First-principles data

Compound	Symmetry	Case	experiment	Functional	Remark	Result
HfZrTi2Ge4	Pmm2	1 + 1 superlattice	-	MS2	-	calculated E$_{gap}$ 0.0 eV
indium(II) sulfide (InS)	-	2D form	-	DFT-r2SCAN	-	calculated minimum vertical band gap 2.447 eV
NaAgCl2	P4/nmm	4 + 4 superlattice	-	DFT-PBE	doubtful: it includes the strain energy of another functional's geometry	ΔE$_f$ -1.3 eV per atom
GdPtBi	F$\bar{4}$3m, #216	-	saturation moment per atom 2.167 μB (single crystal, in a saturating field, 1.4 K, high-field magnetisation)	RPBE	-	magnetization M 2.3 μB/atom
AgPd	P3m1, #156	superlattice with a 2 + 2 repeat	-	SCAN	doubtful	average DOS within approximately ±0.4 eV of the Fermi level 0.683 states/eV per atom
Co$_2$Pt$_3$Ni$_3$	Pmmm, #47	-	-	DFT-PBEsol	-	magnetization M 0.9 μB/atom
La6LuSc	Pmm2	1 + 1 superlattice	-	DFT-PBEsol	-	average volume per atom 32 Å³/atom
calcium dichloride (CaCl$_2$)	-	2D form, bilayer, 0° twist, Cl atop Cl	-	PBEsol+D3(BJ)	-	ionisation energy 8.0 eV
PdCo2Pt	C2/m	-	-	DFT-PBEsol	-	magnetization M 1.1 μB/atom
AlInGa2Sb4 (aluminum indium gallium antimonide)	P2221	2 + 2 superlattice	-	DFT-PBEsol	-	average DOS within approximately ±0.4 eV of the Fermi level 0.407 states/eV per atom
Y$_2$PtAuZn$_2$	P4mm, #99	superlattice with a 1 + 1 repeat	-	PW91	-	average volume per atom 20 Å³/atom
GeBi$_2$Te$_4$	-	2D form, bilayer, 0° twist, Te atop Te	-	rev-vdW-DF2	-	EA 4.4 eV
LuIr3B2	P6/mmm	-	-	DFT-PBEsol	-	ΔE$_f$ -0.7 eV per atom
CaAlIn	P$\bar{4}$m2, #115	superlattice with a 2 + 2 repeat	-	DFT-PBEsol	-	average volume per atom 23 Å³/atom
PdCo$_4$	C2/m, #12	-	-	DFT-PBEsol	-	average volume per atom 11 Å³/atom
tetragonal BaHf2O6Sr	P4/mmm	-	-	DFT-PBEsol	-	calculated E$_{gap}$ 3.6 eV
Sr$_2$SeS	P4/mmm, #123	superlattice with a 1 + 1 repeat	-	r²SCAN+D3(BJ)	-	average volume per atom 29 Å³/atom
Pt$_6$SbAs	I4mm, #107	superlattice with a 1 + 1 repeat	-	DFT-PBE	-	average volume per atom 17 Å³/atom
TiPtSe$_2$Te$_2$	P3m1, #156	superlattice with a 1 + 1 repeat	-	PET-MAD-S 1.6 (machine-learned potential)	-	average volume per atom 25 Å³/atom
PbSnSSe	P4/mmm	-	-	DFT (LDA)	-	lattice parameter a 4.146 Å; lattice parameter c 5.877 Å; density 7.184 g/cm^3; average nearest-neighbor distance 2.931 Å; average nearest-neighbor distance around Pb (CN = 6) 2.934 Å
Al$_2$TeSe	-	2D form	-	PBE+D3(BJ)	-	ΔE$_f$ -0.4 eV per atom
ScTaO4	Cmmm	-	-	DFT-r2SCAN	-	calculated E$_{gap}$ 3.1 eV
Co$_3$Ge$_2$	P$\bar{6}$m2, #187	-	-	DFT-PBEsol	-	magnetization M 0.4 μB/atom
BiInSeTe2	-	sheet	-	DFT (LDA)	doubtful	EA 5.1 eV
cadmium(II) fluoride (CdF$_2$)	-	2D form	-	PBE+D3(BJ)	-	ΔE$_f$ -2.0 eV per atom
tungsten telluride (WTe$_2$)	-	2D form, 180°-twisted bilayer with Te in the hollow position	-	DFT-r2SCAN	-	calculated minimum vertical band gap 1.176 eV
cobalt(IV) oxide (CoO$_2$)	-	2D form, parallel-stacked bilayer, O on top of Co	-	LDA+U	-	maximum atom-resolved spin moment 1.078 μ_B
PtSSe	-	2D form, bilayer, 0° twist, Se atop Se	-	PBE+D3(BJ)	doubtful	ionisation energy 5.7 eV
SnGe3S4	Pm	-	-	PET-OMat-S (machine-learned potential)	-	average volume per atom 23 Å³/atom
Y$_2$TaNbO$_8$	P2, #3	superlattice with a 1 + 1 repeat	-	RPBE	doubtful: it includes the strain energy of another functional's geometry	ΔE$_f$ -3.1 eV per atom
MnCrRhCo	P4/nmm, #129	superlattice with a 1 + 1 repeat	-	DFT-PBEsol	-	ΔE$_f$ 0.1 eV per atom
MgSc$_2$O$_4$	I4/mmm, #139	-	-	MACE-MPA-0 (machine-learned potential)	-	average volume per atom 11 Å³/atom